Simulation summary

Formula, Symmetry, System, Theory, Remark, Result, lab value
GST124, #160, "Ag dopant on a Ge site, 1 in every 4 substituted", rev-vdW-DF2, -, ΔE_sub 0.34 eV, -
Pb2SnBr2I4, #156, "neutral missing Pb atom (next to 3 Br and 3 I), relative to the pure elements, supercell of 36 atoms", PBE+D3(BJ), -, defect formation energy 3.83 eV, -
Hf4CN3, #139, -, WC, doubtful: it includes the strain energy of another functional's geometry, formation energy per atom -1.94 eV atom⁻¹, -
Si5Ge3, #215, -, PBE0, -, calculated energy gap 1.78 eV, -
MnRuP2, #11, -, GGA-PBEsol, -, closest atom–atom distance 2.245 Å, -
HgZn3TeSe3, #8, -, GGA-PBEsol, -, electron band mass 0.05 m_e, -
MoSiC2, #156, "N dopant on a C site (site 4 of 6), 1 in every 24 substituted", r²SCAN, -, "near-Fermi-level density of states (DOS, window half-width ≈ 0.4 eV) 0.460 states/eV per atom", -
PbSnTe2 (11-20) surface, #166, slab thickness = 6.9 Å, HSE, "doubtful: the step to a band edge, which was taken from another method's bands, may not hold here", calculated energy gap 0.00 eV, -
InGaS3 (10-10) surface, #155, slab thickness = 3.7 Å, GGA-PBE, -, average nearest-neighbor distance 2.385 Å; film thickness measured between the outermost atomic centers 2.824 Å; closest atom–atom distance 2.299 Å, -
InGaAlSb3, #156, "neutral missing In atom, relative to the pure elements, supercell of 24 atoms", r²SCAN+rVV10, doubtful: it includes the strain energy of another functional's geometry, defect formation energy 2.25 eV, -
K2BrCl, #123, "neutral Li interstitial defect, simulation box of 32 atoms", GGA-PBEsol, -, max. displacement of host atoms 0.437 Å, -
α-SnO, P4/nmm, "sheet, 3 layers", PBE+D3(BJ), -, E_vac − E_VBM 4.31 eV, "SnO (P4/nmm): ionisation energy = 4.65 eV (film, p-type, measured in air, photoelectron spectroscopy in air)"
SnSiO4, -, "(010)-oriented film, ~10 Å slab cut parallel to the {110} planes of the tetragonal parent structure", GGA-PBE, -, electron affinity 5.74 eV, -
rock-salt aluminum antimonide, #225, -, PET-OMat-S (machine-learned potential), -, volume per atom 23.7 Å³/atom, AlSb (F-43m): volume = 28.86 Å³/atom (diffraction)
InGa3AlN5, #8, -, HSE06@PBE, -, calculated width of the largest electronic gap close to EF 2.370 eV; calculated HOMO-LUMO gap 2.370 eV, -
W5Mo, #65, -, DFT-LDA, -, "near-Fermi-level density of states (DOS, window half-width ≈ 0.4 eV) 0.521 states/eV per atom", -
TaSi3C4, Cm, -, GGA-PBEsol, -, "near-Fermi-level density of states (DOS, window half-width ≈ 0.4 eV) 0.291 states/eV per atom", -
hcp copper (0001) surface, -, slab thickness = 22.7 Å, WC, doubtful, work function Φ 4.88 eV, "Cu (Fm-3m): work function = 4.48 eV (approximate, photoelectric threshold)"
rock-salt zinc oxide (110) surface, -, slab thickness = 6.1 Å, GGA-PBE, -, E_vac − E_VBM 5.25 eV, ZnO (P63mc): ionisation energy = 8 eV (approximate)
GeSb2Se4, -, "As dopant on a Se site (next to 3 Sb) in a sheet, 25% As-doped, at an in-plane biaxial strain of +2.4%", r²SCAN, doubtful, total spin moment per cell 0.210 μ_B; maximum spin magnetic moment on a single atom 0.033 μ_B, -
GaAlAs2, #156, -, GGA-PBE, -, formation energy per atom -0.41 eV atom⁻¹, -
AlBN2, #160, "neutral missing Al atom, simulation box of 28 atoms", r²SCAN, -, mean outward NN displacement Δr around the defect 0.030 Å; max. displacement of host atoms 0.160 Å, -
ZrSiSe, P4/nmm, -, GGA-PBE, doubtful: it includes the strain energy of another functional's geometry, formation energy per atom -1.10 eV atom⁻¹, -
wolframite-type scandium niobate, #13, "neutral native Sc interstitial, simulation box of 24 atoms", GGA-PBEsol, -, total spin moment per cell 1 μ_B; maximum spin magnetic moment on a single atom 0.177 μ_B, -